| compound | symmetry | system | method | remark | result | measured |
|---|---|---|---|---|---|---|
| AuCuY2 | P2_1/m | - | r2SCAN meta-GGA | - | formation energy -0.60 eV atom⁻¹ | - |
| Al5Co2Ho3 | P4/mbm | (210)-oriented surface | r2SCAN meta-GGA | - | γ_surf 1.54 J m⁻² | - |
| BPt2 | P6_3/mmc | - | r2SCAN, from the Fermi surface | - | direction-averaged plasma frequency 5.97 eV | - |
| Al2Co3Mg4O16Sn3 | Cm | gap: HSE06, wavelength: 193, period: 100, width: 30, height: 150 | r2SCAN+U with the gap of HSE06, with independent particles | - | refractive index n of the film at 193 nm 2.15; extinction coefficient k of the film at 193 nm 0.35 | - |
| Cu3PSe3S | Cm | (20-1) surface | r2SCAN meta-GGA | may be polar | γ_surf 0.37 J m⁻² | - |
| O3SrZn2 | Cmc2_1 | - | PBE0 | without LO-TO splitting | highest-frequency Γ mode without LO–TO splitting 571 cm⁻¹ | - |
| kesterite Ag2GeS4Zn | I-4 | - | r2SCANh | - | formation energy -0.52 eV atom⁻¹ | Ag2GeS4Zn (phase not stated): formation enthalpy -449.2 kJ/mol (298.15 K, from equilibrium with GeS, GeS2 and ZnS, extrapolated from about 500 K, EMF of galvanic cells) |
| B3 AlSb | - | - | HSE06 hybrid DFT | - | calculated Eg^dir 2.25 eV; calculated Eg^SOC 1.55 eV; crystal density 4.20 g cm⁻³; energy above the convex hull of competing phases -289 meV per atom | smallest direct gap 2.3 eV (zincblende, 0 K, at zone centre), band gap 1.63 eV (300 K, bulk), density 4.26 g/cm³ (300 K) |
| Li3SbO4 | I-43m | - | a fit to the RPA's screening (on r2SCAN's bands) | - | inverse range of the dielectric screening 1.41 Å⁻¹ | - |
| C3Er6Te2 | P-3m1 | - | r2SCAN meta-GGA | - | ρ(300 K) 97.3 uOhm cm | - |
| CdGa2GeAs4 | I-42m | - | r2SCAN+rVV10 | - | compression modulus 69 GPa | - |
| Hf5Al3N | P63/mcm | (21-31) surface | r2SCAN meta-GGA | - | γ_surf 2.09 J m⁻² | - |
| IrZr | Cmcm | without spin polarization | r2SCAN meta-GGA | - | average volume per atom 18.2 Å^3/atom | IrZr (Pm-3m): volume 18.26 Å³/atom (diffraction) |
| GdCdGa | P-62m | - | r2SCAN meta-GGA | - | shear modulus of elasticity 51 GPa; Young's modulus 123 GPa | - |
| AgGaSe3Zn | C222_1 | (201)-oriented surface | r2SCAN meta-GGA | - | γ_surf 0.40 J m⁻² | - |
| MgSiAsP | Cc | temperature: 300 | r2SCAN meta-GGA | - | max. principal κL (300 K, BTE, r2SCAN) 20.94 W m-1 K-1; isotopically pure average lattice thermal conductivity at room temperature (r2SCAN, BTE) 18.87 W m-1 K-1; four-phonon contribution to the total scattering rate of heat-carrying phonons at room temperature (BTE, r2SCAN) 6.3 %; thermal-conductivity-weighted median phonon mean free path at room temperature from r2SCAN BTE calculations 223.4 nm; lattice thermal conductivity along the a axis at room temperature from the Boltzmann transport equation with r2SCAN 18.31 W m-1 K-1; lattice contribution to the thermal conductivity along b at room temperature (Boltzmann transport, r2SCAN meta-GGA) 17.31 W m-1 K-1 | - |